DFT (PBEsol) gives WNiSr2O6 (space group P4/mcc, tetragonal) (remark: not the ground state) a spin polarization near E_F of -25.63 %, a largest on-site spin moment of 1.093 Bohr magnetons and a total energy with respect to the I4/m-ordered phase of 87.28 meV per atom. Measurements on WNiSr2O6 (I4/m) find an ordered moment of 1.9 μB (for Ni, give or take 0.2, at 1.5 K, by neutron diffraction, on a powder). optB88-vdW predicts that GaPtLi2 (space group F-43m, cubic) has a DOS near E_F (about ±0.2 eV) of 0.339 states/eV per atom and a mean magnitude of the group velocity on the Fermi surface of 8.585 10⁵ m/s.